Computed values

Ti4GeSi7 [C2, monoclinic], +3.6% [001]/[010] shear strain | WC | calculated VBM–CBM gap: 0.00 eV
anatase-type SnO2, -1% [110] uniaxial strain | HSE06@PBE | calculated lowest direct band-gap energy E_dir: 3.661 eV; vs measured: unstrained SnO2 (P42/mnm): band gap 3.6 eV (bulk)
Pb3Ca [Pm-3m, cubic] | r2SCAN | mean atomic volume: 29.8 Å³/atom; vs measured: volume 29.25 Å³/atom (diffraction)
GaB5P3As3 [P3m1, trigonal], +0.5% [0001] uniaxial strain | AM05 | near-Fermi-level density of states (DOS, window half-width ≈ 0.4 eV): 0.149 states/eV per atom
ε-FeSi [P2_13, cubic], +0.5% isotropic strain within the (111) plane | PBE | mean atomic volume: 11.1 Å³/atom
ZnBa2GeO5 [Pmm2, orthorhombic] | MACE-MPA-0 (machine-learned potential) (remark: without LO-TO splitting) | ω_max(Γ): 742 cm⁻¹
ZnCd3Te4 [P-43m, cubic] | PBE | lowest optical-branch frequency at the BZ center (negative for an imaginary mode): 35.55 cm⁻¹
CrCu2O4 [C2/c, monoclinic] | r2SCAN | average distance from the Cu site to its 4 nearest neighbors: 1.936 Å
Al10WNb [R-3, rhombohedral] | TPSS (remark: doubtful: it includes the strain energy of another functional's geometry) | ΔH_f: -0.21 eV/atom
WMoSTe3 [Imm2] | LDA | conduction-band effective mass: 0.53 m_e
AlIn2P2As [P3m1, trigonal] | PBE | lowest optical-branch frequency at the BZ center (negative for an imaginary mode): 51.80 cm⁻¹
Al2AsSb [P-4m2, tetragonal], (001) in-plane biaxial strain of +3%, no out-of-plane cell relaxation | PBEsol (remark: without LO-TO splitting) | ω_max(Γ): 333 cm⁻¹